First-principles data

| compound | symmetry | case | method | remark | result | experiment |
|---|---|---|---|---|---|---|
| L10 CoNi | P4/mmm | (110) surface, 5.1 Å film | EAM (force field) | - | specific surface energy 2.82 J m-2 | - |
| PdPtAsI | R3m | sheet, 2 layers | optB88-vdW | - | density of states N(E) averaged over approximately EF ± 0.2 eV 0.414 states/eV per atom | - |
| WSSe | R3m, No. 160 | atomically thin sheet, 2 layers thick | PBE+D3(BJ) | doubtful | ionisation energy 4.26 eV | - |
| AlInHgTe₄ | I4̄, No. 82 | neutral Te antisite on the In site, 35-atom supercell, referenced to the pure elements | PBE+D3 | doubtful: it includes the strain energy of another functional's geometry | ΔEf 2.34 eV | - |
| Pb₄Ag | Ccce, No. 68 | - | DFT-PBE | - | density of states N(E) averaged over approximately EF ± 0.4 eV 0.476 states/eV per atom | - |
| ordered Na₀.₅Li₀.₅O₂(110) surface | P2/m, No. 10 | film thickness 7.6 Å | PBE+D3(BJ) | - | E_vac − EF 4.84 eV | - |
| PtSnS₄ | C2/m, No. 12 | atomically thin sheet, layer count 1 | vdW-DF | - | ionisation energy 6.39 eV | - |
| Ba₂OI₂ | Ibam, No. 72 | substitutional Te on the I site, 25% Te doping | DFT-PBE | - | net spin magnetic moment per cell 1 Bohr magnetons | - |
| SnMgP₂ | I4̄2d, No. 122 | - | MACE-MPA-0 (machine-learned potential) | - | maximum zone-centre vibrational frequency of the computational cell 343.1 cm-1 | - |
| α-Ga₂O₃ | - | substitutional Ge on the Ga site, 25% Ge doping | DFT-PBEsol | - | calculated width of the largest electronic gap close to EF 1.110 eV; calculated highest occupied to lowest unoccupied eigenvalue gap 0.000 eV | undoped Ga2O3 (α, corundum, R-3c): band gap = 5.1 eV |
| Hf₂SSe₂Te | P3m1, No. 156 | neutral interstitial Hf, supercell of 24 atoms | r²SCAN+D3(BJ) | - | maximum host-atom displacement Δr_max 2.719 Å | - |
| WS₂ | P6₃/mmc, No. 194 | atomically thin sheet, 4 layers thick | PBE+SOC | - | calculated bandgap 0.99 eV | WS2 (monolayer, P63/mmc): band gap = 2.62 eV (monolayer, 77 K, scanning tunnelling spectroscopy) |
| Ga₂AlInSb₄ | Pmm2, No. 25 | - | DFT-PBEsol | - | longitudinal wave speed cL in a polycrystal 4.037 km/s; S-wave velocity of the polycrystalline material 2.277 km/s; Debye temperature from elastic constants 241.0 K | - |
| CuAl₂(001) surface | Immm, No. 71 | film thickness 12.4 Å | RPBE | - | density of states N(E) averaged over approximately EF ± 0.2 eV 0.305 states/eV per atom | - |
| Zn6S5Se | P3m1 | Sb substituting for S (site 3 of 5), 1 in 20 | PBE+D3 | doubtful: the moment doesn't fit the electron count, so bands are partly filled on this k-mesh | net spin magnetic moment per cell 0.557 Bohr magnetons; maximum local spin moment 0.253 Bohr magnetons | - |
| 4H-SnS₂ | P6₃mc, No. 186 | - | DFT (LDA) | doubtful: it includes the strain energy of another functional's geometry | enthalpy of formation -0.51 eV atom⁻¹ | SnS2 (hexagonal, P-3m1): formation enthalpy = -153.6 kJ/mol, or -0.5307 eV/atom (298.15 K) |
| CrBr₂Cl | - | atomically thin sheet | PBE+rVV10L+U | - | maximum local spin moment 3.044 Bohr magnetons | - |
| GaAl₃Y₂N₆ | P1, No. 1 | - | DFT-PBEsol | - | electron band mass 0.60 m0 | - |
| Ni₃Pt₂ | - | (100) slab, parent-cubic {211} orientation, thickness of about 8 Å, with replacement of the outermost platinum by palladium | DFT-PBEsol | - | magnetic moment per atom 0.61 μ_B/atom | - |
| CuO(101) surface | P4₂/mmc, No. 131 | film thickness 10.3 Å | RPBE | - | calculated bandgap 0.00 eV | - |
| AuCuMg₂F₆ | Fm3̄m, No. 225 | - | DFT-PBEsol | - | crystal density 5.931 g/cm3; mean nearest-neighbor separation 2.111 Å; unit cell dimension a 7.796 Å; average distance d_avg from Au to the 12 nearest atoms 2.756 Å; average distance d_avg from Cu to the 12 nearest atoms 2.756 Å | - |
| AlGa₃N₂As₂ | P3m1, No. 156 | substitutional Mg on the Al site, substituted fraction x = 1/4 | AM05 | - | density of states N(E) averaged over approximately EF ± 0.4 eV 0.162 states/eV per atom | - |
| Sc3Al2GaN6 | R3 | neutral Ga-on-Sc antisite, 24-atom cell | DFT-r2SCAN | - | mean outward relaxation of the nearest neighbours around the defect -0.111 Å; maximum host-atom displacement Δr_max 0.128 Å | - |
| Al₂Ru₄NbTi | R3̄m, No. 166 | - | DFT-PBE | doubtful | density of states N(E) averaged over approximately EF ± 0.4 eV 0.448 states/eV per atom | - |